Calculated properties

r²SCAN+rVV10 predicts that hexagonal ThNiPb (space group P-62m, no. 189) has a formation energy of -0.4 eV/atom.
DFT-PBEsol gives monoclinic Ti5VC6 (space group C2/m, no. 12) a unit cell dimension a of 5.226 Å, a b lattice parameter of 9.054 Å, a cell parameter along the c axis of 5.227 Å, a ρ of 5.161 g/cm3, a ⟨dNN⟩ of 2.119 Å and a lattice angle β of the conventional cell of 109.5 °.
PET-MAD-S 1.6 (machine-learned potential) gives MoVN2 (space group P-6m2) a formation energy of -0.8 eV/atom.
DFT-PBEsol predicts that trigonal WSiC2 (space group P3m1, no. 156) has a formation energy of 0.2 eV/atom.
PET-OMat-S (machine-learned potential) gives hexagonal VNbN2 (space group P63/mmc, no. 194) (remark: without LO-TO splitting) a highest optical phonon frequency at Γ of 650 cm⁻¹.
DFT-PBE predicts that Sn2GeSiO8 (space group P2/m) has an atomic volume of 11 A^3/atom.
HSE06@PBE gives CsLiClI (space group R3m) a calculated E_gap of 4.5 eV.
DFT-PBEsol predicts that SnGe (space group P63mc) has a polycrystalline transverse sound velocity of 2.382 km s⁻¹ and a θD from elastic constants of 257.8 K.
CHGNet 0.3.0 (machine-learned potential) gives tetragonal CaCoCO2 (space group P4/mmm, no. 123) an atomic volume of 11 A^3/atom.
PET-OMat-S (machine-learned potential) gives CsCl-type MgAu ((111) biaxial strain, ε∥ = +3%, ε⊥ = 0) an E_strain of 17.93 meV per atom and a mean biaxial stress (tension positive) of 4.896 GPa.
PBE+D3(BJ) predicts that orthorhombic VW2NbS8 (space group Pmm2, no. 25) ((010) in-plane biaxial strain of +1.5%) has a largest V–ligand distance in the first coordination shell of 2.394 Å and a (010) out-of-plane strain of -0.463 %.
DFT-PBEsol gives tetragonal NaLaZr2O6 (space group P4/mmm, no. 123) (remark: doubtful) an electron effective mass of 0.59 m0.
DFT-PBEsol predicts that rhombohedral Sc4GaN5 (space group R-3m, no. 166) (remark: doubtful: the gap is so narrow that the bands may be inverted) has an electron effective mass of 0.29 m0.
DFT-PBEsol predicts that hexagonal NbP (space group P-6m2, no. 187) ((0001) in-plane biaxial strain of +1.5%) has a unit cell dimension a of 3.340 Å, a cell parameter along the c axis of 3.283 Å, a ρ of 6.484 g/cm3, a ⟨dNN⟩ of 2.533 Å, a shortest bond length from P to its first coordination sphere of 2.533 Å and a largest P–ligand distance in the first coordination shell of 2.533 Å. In the lab, unstrained NbP (tetragonal, I41md) shows a density of 6.5 g/cm³ (298 K).
LAK gives a sheet of Sn3Se5S (-1% biaxial strain in its plane) a calculated E_gap of 1.4 eV.
DFT-PBEsol predicts that rhombohedral In3Ga2P4As (space group R3m, no. 160) (under 2 GPa) has a unit cell dimension a of 4.027 Å, a cell parameter along the c axis of 49.44 Å, a ρ of 4.899 g/cm3, a ⟨dNN⟩ of 2.418 Å, a shortest bond length from As to its first coordination sphere of 2.453 Å and a largest As–ligand distance in the first coordination shell of 2.604 Å.
DFT-PBEsol gives SrCaTi2O6 (space group P4/mmm) (at 8 GPa) an atomic volume of 11 A^3/atom.
LAK gives Cs2Al2SO3 (space group R-3m) a formation energy of -2.5 eV/atom.
optB86b-vdW predicts that zinc blende ScN has a calculated Eg^dir of 2.390 eV. Experiment gives ScN (rock-salt, Fm-3m) a smallest direct gap of 2.1 eV.
DFT-PBE gives orthorhombic PdPtSn8 (space group C222, no. 21) (+3% [100] uniaxial strain, lateral dimensions fixed) an E_strain of 7.074 meV per atom and a σ (uniaxial, tension positive) of 2.709 GPa.
vdW-DF-C09 predicts that orthorhombic Fe2PtNi5 (space group Pmm2, no. 25) (uniaxial strain ∥ [001]: +3%) has a magnetization M of 1.2 μ_B/atom.
DFT-PBE gives monoclinic IrCo2 (space group C2/c, no. 15) ((001) in-plane biaxial strain of -0.75%) a largest Co–ligand distance in the first coordination shell of 2.602 Å and a (001) out-of-plane strain of 0.425 %.
DFT-r2SCAN predicts that rhombohedral Ga4InN5 (space group R-3m, no. 166) (at the lattice parameters of Sc4InN5) has a ⟨dNN⟩ of 2.255 Å and a mean Ga-site bond distance (CN = 6) of 2.246 Å.
DFT-PBE gives vacancy-ordered double perovskite Cs2MoCl6 a ρ of 3.222 g/cm3, a ⟨dNN⟩ of 2.700 Å, a unit cell dimension a of 10.58 Å and a mean Mo-site bond distance (CN = 6) of 2.400 Å. In the lab, Cs2MoCl6 (Fm-3m) shows a = 10.212 Å (single crystal, 293 K, single-crystal X-ray diffraction).